Calculated properties

compound, space group, theory, remark, E_form [eV/atom], lab value
B2 IrAl, Pm-3m, revPBE+D3, -, -1.00, "formation enthalpy = -185 kJ/mol, or -0.961 eV per atom (give or take 0.018, by direct synthesis calorimetry)"
γ-copper(I) iodide, "F-43m, no. 216", revPBE+D3, -, 0.04, "formation enthalpy = -67.8 kJ/mol (marshite, 298 K)"
Eu3Sb4S9, Pnma, PBEsol, -, -1.04, -
cubic Laves phase PrPt2, -, vdW-DF2, -, -1.06, -
shandite-type Co3Sn2S2, -, revPBE, -, -0.27, -
B1 rubidium bromide, -, r2SCAN+rVV10, -, -1.98, formation enthalpy = -394.59 kJ/mol (298 K)
anti-ReO3 copper nitride, -, revPBE+D3, -, 0.54, formation enthalpy = 17.8 kcal/mol (298 K)
C15 LaRh2, Fd-3m, HSE06+D3, -, -0.89, -
chromium germanium carbide MAX phase, "P63/mmc, no. 194", optB88-vdW, -, -0.09, -
Be3Mn4Si3O12S, P-43n, PBE+D3, D3 may have made this false, -2.28, -
cubic antimony trioxide (Sb2O3), "Fd-3m, no. 227", revPBE+D3, -, -1.23, "formation enthalpy = -721 kJ/mol, or -1.49 eV/atom (β, cubic)"
monoclinic selenium tetrachloride (SeCl4), "C2/c, no. 15", r2SCAN+D3, -, -0.50, formation enthalpy = -183.3 kJ/mol (298 K)
cubic magnesium silicide, -, optB86b-vdW, -, -0.18, formation enthalpy = -63.59 kJ/mol (cubic)
monoclinic NaAsS2, "P21/c, no. 14", HSE06, -, -0.66, -
hexagonal RbSc(SeO3)2, "P63mc, no. 186", vdW-DF3-opt2, -, -1.88, -
tetragonal dimanganese boride, -, PBE, -, -0.40, "formation enthalpy = -91.6 kJ/mol (tetragonal, 298 K)"
Nb3Br8, R-3m, B3LYP, it relaxed far from the starting structure, -1.12, -
B2 HfCo, Pm-3m, HSEsol, -, -0.49, formation enthalpy = -85.7 kJ/mol (by direct synthesis calorimetry)
cubic lanthanum dihydride, -, optB86b-vdW, -, -0.67, formation enthalpy = -48.3 kcal/mol (298 K)
monoclinic Pb4(BO3)2(SO4), "P21/c, no. 14", r2SCAN+rVV10, -, -1.84, -
xenotime yttrium phosphate, "I41/amd, no. 141", PBEsol, -, -3.13, -
Cr5Si3, I4/mcm, LDA, -, -0.36, formation enthalpy = -270 kJ/mol
triclinic Ba2B10O17, "P-1, no. 2", B3LYP, it relaxed far from the starting structure, -2.82, -
hexagonal Hg3AsS4Cl, "P63mc, no. 186", HSE06+D3, -, -0.33, -